Formula, System, measured, Theory, Average volume per atom [Å³ per atom]
iridium, under biaxial strain of -1.5% in the (110) plane, unstrained Ir (Fm-3m): volume = 14.15 Å³/atom (diffraction), MEAM (force field), 13.9